First-principles data

compound; space group; case; method; remark; result; experiment
InLiSeTe; I2_12_12_1, no. 24; -; LDA; -; calculated Eg 1.25 eV; -
epsilon-InSe; P-6m2; -3% biaxial strain in the (0001) plane; LDA (VWN); -; calculated smallest direct gap 0.642 eV; unstrained InSe (P-6m2): band gap = 1.31 eV (4 K, near-band-edge photoluminescence peak)
FeCo; Pm-3m, no. 221; -; PBEsol; -; "length of lattice vector a 2.798 Å; theoretical density 8.705 g cm⁻³; average distance from each atom to its closest neighbor 2.423 Å"; a = 2.85 Å (B2, 298 K), density = 8.2 g/cm³ (wairauite)
ScGe2SbTe5; P3m1, no. 156; -; rev-vdW-DF2; -; "length of lattice vector a 4.215 Å; cell length c 17.05 Å; theoretical density 6.013 g cm⁻³; average distance from each atom to its closest neighbor 2.930 Å; shortest center-to-vertex distance in the Ge coordination polyhedron 2.904 Å; distance from Ge to its farthest first-shell neighbor 3.101 Å"; -
LiBaTiNbO6; F-43m; -; PBEsol; -; volume 12.3 Å³/atom; -
D023 hafnium trialuminide; I4/mmm, no. 139; +2% biaxial strain in the (110) plane; r2SCAN; -; "density of states within about 0.2 eV of the Fermi energy 0.263 states/eV per atom; strain energy 11.36 meV atom⁻¹; ⟨σ∥⟩ (tension positive) 5.198 GPa"; -
PbI2; -; sheet; LDA; -; electron band mass 0.23 mₑ; -
SiO2; C2; -; r2SCAN; -; ΔHf -2.99 eV per atom; SiO2 (alpha quartz, P3121): formation enthalpy = -910.94 kJ/mol, or -3.1471 eV/atom
NbBiBa2O6; P4/mmm, no. 123; at 5 GPa; MACE-MPA-0 (machine-learned potential); -; volume 15.7 Å³/atom; -
CaRh2; Fd-3m; -; LAK; -; volume 18.6 Å³/atom; -
AlSc4N5; R-3m, no. 166; -; PBEsol; -; "length of lattice vector a 3.113 Å; cell length c 37.96 Å; theoretical density 4.329 g cm⁻³; average distance from each atom to its closest neighbor 2.188 Å; shortest center-to-vertex distance in the N coordination polyhedron 2.119 Å; distance from N to its farthest first-shell neighbor 2.220 Å"; -
Na2CoC2O6; P-1; -; PBE+U; -; volume 10.9 Å³/atom; -
Pb2SeTe; R-3m; +2% biaxial strain in the (0001) plane, other dimensions held; revPBE; -; calculated Eg 0.61 eV; unstrained PbSe0.5Te0.5 (alloy, Fm-3m): band gap = 0.3 eV (300 K, optical gap)
Hf2Sr2SiCl5; Immm, no. 71; +1% biaxial strain in the (010) plane; PBEsol; -; "length of lattice vector a 3.934 Å; unit-cell edge length b 7.487 Å; cell length c 16.18 Å; theoretical density 5.140 g cm⁻³; average distance from each atom to its closest neighbor 2.673 Å; shortest center-to-vertex distance in the Si coordination polyhedron 2.542 Å"; -
1T-tantalum(IV) selenide; P-3m1, no. 164; -1.5% biaxial strain in the (0001) plane; PBE+D3(BJ); -; lowest optical phonon frequency at Γ (imaginary shown as negative) 156.9 1/cm; -
AgGaOTe; R3m; on the lattice of AgGaOSe; SCAN; -; density of states within about 0.2 eV of the Fermi energy 0.343 states/eV per atom; -
In2AsSb; P3m1, no. 156; -; PBEsol; -; lowest optical phonon frequency at Γ (imaginary shown as negative) 31.83 1/cm; -
InCsS2; I4/mcm, no. 140; -; r2SCAN; -; total (electronic + ionic) dielectric constant 7.6; -
InAg; P3m1, no. 156; -0.8% uniaxial strain along [0001]; SCAN; -; "Fermi-surface average of vF 9.895 10⁵ m/s; strain energy 0.347 meV atom⁻¹; uniaxial stress σ (positive in tension) -0.537 GPa"; -
PdTiSi2; P2_1/m, no. 11; -; revPBE; -; calculated Eg 0.00 eV; -
NiCo7Fe8; P4/mmm, no. 123; +2% biaxial strain in the (001) plane; PBE; -; strain perpendicular to the (001) plane -2.355 %; -
Au2IBr; I4_1md, no. 109; -; SevenNet-0+D3(BJ) (machine-learned potential); without LO-TO splitting; maximum zone-center phonon frequency (no LO-TO splitting) 204 1/cm; -
VF2Cl; P4/mmm; +0.5% biaxial strain in the (110) plane; PBE; -; "density of states within about 0.2 eV of the Fermi energy 0.860 states/eV per atom; Fermi-surface average of vF 1.645 10⁵ m/s; spin polarization around the Fermi energy 100 %; highest spin magnetic moment among all atomic sites 1.807 Bohr magnetons; strain energy 0.855 meV atom⁻¹; ⟨σ∥⟩ (tension positive) 0.673 GPa"; -
TaLaCd2N4; I-4m2, no. 119; at 6 GPa; PBEsol; -; density of states within about 0.2 eV of the Fermi energy 0.070 states/eV per atom; -